Computed values

Calculations on VSSe in P3m1 (+1.6% biaxial strain in the (0001) plane) with PBE+D3(BJ) yield a cell length a of 3.274 Å, a unit-cell parameter c of 17.16 Å, a density ρ of 5.066 g/cc, an average nearest-neighbor distance ⟨d_NN⟩ of 2.405 Å, a min. S–1NN distance of 2.340 Å and a longest S–X distance (X = first-shell neighbor) of 2.363 Å.

Calculations on Hf3ZrSe8 in P-1 with r2SCAN+D3(BJ) yield an average volume per atom of 25.2 Å3/atom.

Calculations on Bi3Te2Se in P3m1, trigonal (+0.5% biaxial strain in the (0001) plane) with PBE+D3(BJ) yield an E_strain of 0.347 meV per atom and an average of the two in-plane principal stresses (tension taken as positive) of 0.337 GPa.

Calculations on L12 NbZn3 with DFT-LDA yield an elastic stiffness coefficient c44 of 122.4 GPa, a Poisson's ratio (Voigt–Reuss–Hill average) of 0.250, a speed of sound (longitudinal, polycrystalline) of 5.800 km s⁻¹, an aggregate shear-wave velocity V_S of 3.349 km s⁻¹ and a Debye temperature from elastic wave velocities of 460.4 K.

With DFT (PBEsol), we obtain for YSc4AlN6 in P4mm a cell length a of 3.189 Å, a unit-cell parameter c of 13.44 Å, a density ρ of 4.615 g/cc, an average nearest-neighbor distance ⟨d_NN⟩ of 2.142 Å, a min. Sc–1NN distance of 2.052 Å and a longest Sc–X distance (X = first-shell neighbor) of 2.277 Å.

Calculations on ZnB4Pb in Pmmm, orthorhombic with DFT (PBEsol) yield an average volume per atom of 11.4 Å3/atom.

With hybrid DFT (HSE06), we obtain for Ca2SrP2O8 in R-3m, rhombohedral a calculated direct gap E_g,dir of 7.487 eV.

With DFT (PBE), we obtain for NaAu3O2 in P-3m1, trigonal an average volume per atom of 22.2 Å3/atom.

Calculations on Ge3Si2C in P3m1, trigonal (-1% biaxial strain in the (11-20) plane) with DFT (PBEsol) yield an ε_⊥ (normal to the (11-20) plane) of 0.658 %.

With WC, we obtain for VNbO4 in P-4m2, tetragonal (remark: doubtful) a DOS near E_F (about ±0.2 eV) of 0.294 states/eV per atom and a spin polarization around the Fermi energy of 84.68 %.

Calculations on Al in Fm-3m with DFT (PBE) yield an average volume per atom of 16.3 Å3/atom. Experiment gives it a volume of 16.41 Å³/atom (diffraction).

Calculations on Cd4TeSe2S in P-42m, tetragonal with DFT (PBEsol) yield a calculated band gap of 0.43 eV.

Calculations on CrNbO4 in Cmcm with DFT (PBEsol) (remark: not the ground state) yield an average volume per atom of 12.4 Å3/atom.

Calculations on lead metagermanate (PbGeO3) in R32, rhombohedral with DFT (PBE) yield an elastic stiffness coefficient c13 of 84.49 GPa, an elastic stiffness coefficient c33 of 198.3 GPa and an elastic stiffness coefficient c44 of 31.42 GPa.

With PET-OMat-S (machine-learned potential), we obtain for WMo2Pt6 in C2/m, monoclinic a lowest optical phonon frequency at Γ (imaginary shown as negative) of 72.24 cm^-1.

Calculations on Li2TaNbO6 in Fm-3m with MACE-MPA-0 (machine-learned potential) yield a lowest optical phonon frequency at Γ (imaginary shown as negative) of -255.2 cm^-1.

With hybrid DFT (HSE06), we obtain for BaPbTi2O6 in Pmm2, orthorhombic (+1.6% biaxial strain in the (010) plane, other dimensions held) a calculated direct gap E_g,dir of 3.476 eV.

With GFN1-xTB (tight binding), we obtain for vanadium nitride (VN) in P63/mmc, hexagonal (+1.5% biaxial strain in the (0001) plane) an average volume per atom of 8.0 Å3/atom. As measured, unstrained VN (Fm-3m) has a volume of 8.77 Å³/atom (diffraction).

With PBE+U, we obtain for KZnVF6 in Imma, orthorhombic an average volume per atom of 16.2 Å3/atom.

Calculations on Nb3WC2 in Cm, monoclinic with DFT (r2SCAN) yield a min. C–1NN distance of 2.138 Å and a longest C–X distance (X = first-shell neighbor) of 2.204 Å.

With PET-OMat-S (machine-learned potential), we obtain for W3Ta3Co7 in R3m, rhombohedral a Voigt–Reuss–Hill shear modulus of 108.4 GPa, an isotropic Young's modulus in the Voigt–Reuss–Hill (VRH) scheme of 281.9 GPa, an elastic stiffness coefficient c11 of 393.2 GPa, an elastic stiffness coefficient c12 of 154.4 GPa, an elastic stiffness coefficient c13 of 144.3 GPa and an elastic stiffness coefficient c33 of 439.5 GPa.

Calculations on Ir in Fd-3m with DFT (PBE) yield a DOS near E_F (about ±0.2 eV) of 1.783 states/eV per atom.

Calculations on HfTaSi4 in F222, orthorhombic with PET-OMat-S (machine-learned potential) yield a bulk modulus K of 160 GPa.

Calculations on vanadyl arsenate (VAsO5) in P-1, triclinic (+3% biaxial strain in the (001) plane, other dimensions held) with vdW-DF2 yield a calculated direct gap E_g,dir of 1.162 eV.